Q: What does HSE06 give for Nb_Cr (site 2 of 2) in ScAgCr2O8 (I-4m2) (1 out of 6)?
A: The calculated largest eigenvalue gap in the neighborhood of the Fermi level is 0.826 eV, the calculated E_gap (HOMO-LUMO) is 0.032 eV, the total magnetic moment per cell is 1 μ_B and the maximum local spin moment is 0.317 μ_B.

Q: What does HSE06 give for neutral W_S (site 1 of 5) in WMo2S5Te (P3m1) (periodic cell with 63 atoms)?
A: The calculated largest eigenvalue gap in the neighborhood of the Fermi level is 0.660 eV and the calculated E_gap (HOMO-LUMO) is 0.137 eV.

Task: estimate the PBEsol result for a neutral In-on-Sc antisite (site 1 of 4) in YSc4InN6 (P3m1) (36-atom cell).
Answer: calculated largest eigenvalue gap in the neighborhood of the Fermi level 0.454 eV and calculated E_gap (HOMO-LUMO) 0.454 eV

Q: What does PBEsol give for neutral V_Cd (site 1 of 3) in Cd5S3Se2 (C2) (periodic cell with 30 atoms)?
A: The calculated largest eigenvalue gap in the neighborhood of the Fermi level is 0.867 eV and the calculated E_gap (HOMO-LUMO) is 0.867 eV.

Q: What does HSE06 give for Sn substituting for As (4-fold site) in Ba3PAs (Cmmm) (1 in 6)?
A: The calculated largest eigenvalue gap in the neighborhood of the Fermi level is 0.502 eV, the calculated E_gap (HOMO-LUMO) is 0.502 eV, the total magnetic moment per cell is 1 μ_B and the maximum local spin moment is 0.456 μ_B.

Q: What does HLE17 give for neutral O_i in Mg7ZnO8 (Cm) (periodic cell with 32 atoms)?
A: The calculated largest eigenvalue gap in the neighborhood of the Fermi level is 4.198 eV and the calculated E_gap (HOMO-LUMO) is 4.198 eV.

Task: estimate the BEEF-vdW result for As_W in wolframite NiWO4 (25% As doping) (remark: not the ground state).
Answer: calculated largest eigenvalue gap in the neighborhood of the Fermi level 0.409 eV and calculated E_gap (HOMO-LUMO) 0.000 eV
When undoped NiWO4 (monoclinic wolframite, P2/c) is measured, the band gap is 3.0 eV (powder, 300 K, optical absorption).

Task: estimate the revM11 result for KCrO2 (C2/m).
Answer: calculated largest eigenvalue gap in the neighborhood of the Fermi level 10.81 eV, calculated E_gap (HOMO-LUMO) 10.81 eV and maximum local spin moment 2.943 μ_B

Task: estimate the PBEsol result for Y_In in wolframite-type InTaO4 (1 out of 4).
Answer: calculated largest eigenvalue gap in the neighborhood of the Fermi level 3.703 eV and calculated E_gap (HOMO-LUMO) 3.703 eV

Task: estimate the AM05 result for neutral Te_i in Pb7Se4Te3 (Cm) (periodic cell with 42 atoms).
Answer: calculated largest eigenvalue gap in the neighborhood of the Fermi level 0.364 eV and calculated E_gap (HOMO-LUMO) 0.364 eV

Q: What does PBEsol give for Mg_Ge in cristobalite-like GeSe2 (I-42d) (10% Mg doping) (remark: doubtful: the moment doesn't fit the electron count, so bands are partly filled on this k-mesh)?
A: The calculated largest eigenvalue gap in the neighborhood of the Fermi level is 0.967 eV and the calculated E_gap (HOMO-LUMO) is 0.000 eV.
When undoped GeSe2 (amorphous) is measured, the optical gap is 2.25 eV.

Task: estimate the HISS result for chalcopyrite ZnSnAs2.
Answer: calculated largest eigenvalue gap in the neighborhood of the Fermi level 1.126 eV and calculated E_gap (HOMO-LUMO) 1.126 eV
Experimentally, ZnSnAs2 (I-42d) has a band gap of 0.59 eV (single crystal).

Q: What does DSH give for orthorhombic LaInO3 (Pnma)?
A: The calculated largest eigenvalue gap in the neighborhood of the Fermi level is 5.323 eV and the calculated E_gap (HOMO-LUMO) is 5.323 eV.

Q: What does rev-vdW-DF2 give for In4Al2P3As3 (R3)?
A: The calculated largest eigenvalue gap in the neighborhood of the Fermi level is 0.504 eV and the calculated E_gap (HOMO-LUMO) is 0.504 eV.

Task: estimate the HSE06 result for Ti_Bi in GeBi2Te4 (R-3m) (1 out of 8) (remark: doubtful).
Answer: calculated largest eigenvalue gap in the neighborhood of the Fermi level 1.017 eV
Experiment gives undoped GeBi2Te4 (R-3m) a band gap of 0.23 eV.

Q: What does r2SCAN give for Si_Ga (site 2 of 2) in InGa3As4 (I-42m) (1 out of 12)?
A: The calculated largest eigenvalue gap in the neighborhood of the Fermi level is 0.580 eV and the calculated E_gap (HOMO-LUMO) is 0.000 eV.
In the lab, In0.25Ga0.75As (alloy, F-43m) shows a band gap of 1.18 eV (film, strained on GaAs, optical measurement).

Q: What does r2SCAN give for neutral V_In (site 3 of 6) in In6AlP6Sb (R3m) (periodic cell with 42 atoms) (remark: doubtful: the moment doesn't fit the electron count, so bands are partly filled on this k-mesh)?
A: The calculated largest eigenvalue gap in the neighborhood of the Fermi level is 0.596 eV and the calculated E_gap (HOMO-LUMO) is 0.000 eV.

Task: estimate the AM05 result for Ba2LaNbO6 (C2/m).
Answer: calculated largest eigenvalue gap in the neighborhood of the Fermi level 3.056 eV and calculated E_gap (HOMO-LUMO) 3.056 eV

Q: What does DD-PBE0 give for Sb substituting for P (8-fold site) in Sr2HgP2 (Cmc21) (1 in 12)?
A: The calculated largest eigenvalue gap in the neighborhood of the Fermi level is 0.863 eV and the calculated E_gap (HOMO-LUMO) is 0.863 eV.

Q: What does optB86b-vdW give for Ge substituting for Ga in chalcopyrite CuGaS2 (I-42d) (1 in 8) (remark: doubtful)?
A: The calculated largest eigenvalue gap in the neighborhood of the Fermi level is 0.251 eV.
When undoped CuGaS2 (chalcopyrite, I-42d) is measured, the band gap is 2.4 eV (direct).

Q: What does HSE06+D3(BJ) give for HfSn4S2Se8 (P3m1)?
A: The calculated largest eigenvalue gap in the neighborhood of the Fermi level is 1.250 eV and the calculated E_gap (HOMO-LUMO) is 1.250 eV.

Task: estimate the M05-2X result for Mo2SeTe3 (P1).
Answer: calculated largest eigenvalue gap in the neighborhood of the Fermi level 3.260 eV and calculated E_gap (HOMO-LUMO) 3.260 eV

Q: What does HSE06 give for a neutral In vacancy (site 1 of 4) in ScIn4GaN6 (Cm) (36-atom cell)?
A: The calculated largest eigenvalue gap in the neighborhood of the Fermi level is 1.323 eV, the calculated E_gap (HOMO-LUMO) is 1.323 eV, the total magnetic moment per cell is 3 μ_B and the maximum local spin moment is 0.718 μ_B.

Task: estimate the BEEF-vdW result for neutral V_Cl in antarcticite (CaH12O6Cl2) (periodic cell with 42 atoms).
Answer: calculated largest eigenvalue gap in the neighborhood of the Fermi level 3.731 eV and calculated E_gap (HOMO-LUMO) 0.000 eV

Q: What does HSE06 give for Cd6S5Te (Cm)?
A: The calculated largest eigenvalue gap in the neighborhood of the Fermi level is 1.349 eV and the calculated E_gap (HOMO-LUMO) is 1.349 eV.

Task: estimate the PBEsol result for Cu replacing B in zinc-blende BP (F4̄3m, No. 216) (substitution level 1/27).
Answer: calculated largest eigenvalue gap in the neighborhood of the Fermi level 0.467 eV and calculated E_gap (HOMO-LUMO) 0.000 eV
Experiment gives undoped BP (F-43m) a band gap of 2.0 eV (298 K).

Task: estimate the HSE06 result for neutral V_Sr in BaSrAg2P2 (P-3m1) (periodic cell with 24 atoms).
Answer: calculated largest eigenvalue gap in the neighborhood of the Fermi level 0.733 eV and calculated E_gap (HOMO-LUMO) 0.000 eV

Q: What does DD-r2SCANH give for P_Ti in ramsdellite TiO2 (Pnma) (1 out of 8)?
A: The calculated largest eigenvalue gap in the neighborhood of the Fermi level is 2.121 eV, the calculated E_gap (HOMO-LUMO) is 1.956 eV, the total magnetic moment per cell is 1 μ_B and the maximum local spin moment is 0.675 μ_B.
When undoped TiO2 (phase not stated) is measured, the band gap is 3.0 eV (bulk).

Q: What does PBEsol give for La substituting for Y in BaYSe2F (P4/mmm) (1 in 8)?
A: The calculated largest eigenvalue gap in the neighborhood of the Fermi level is 1.487 eV and the calculated E_gap (HOMO-LUMO) is 1.487 eV.

Q: What does B3LYP give for As substituting for O (next to 1 Co) in Sr4TiCoO8 (Cmmm) (1 in 16)?
A: The calculated largest eigenvalue gap in the neighborhood of the Fermi level is 1.736 eV, the calculated E_gap (HOMO-LUMO) is 1.736 eV, the total magnetic moment per cell is 1 μ_B and the maximum local spin moment is 1.794 μ_B.

Task: estimate the r2SCAN+rVV10 result for I_Se in SrGa2Se2Te2 (Cccm) (1 out of 8).
Answer: calculated largest eigenvalue gap in the neighborhood of the Fermi level 1.201 eV and calculated E_gap (HOMO-LUMO) 0.000 eV

Task: estimate the LDA result for Rb2ZrCl4Br2 (I4/m).
Answer: calculated largest eigenvalue gap in the neighborhood of the Fermi level 3.074 eV and calculated E_gap (HOMO-LUMO) 3.074 eV
As measured, Rb2ZrCl4Br2 (alloy, Fm-3m) has an optical gap of 3.78 eV (optical band gap).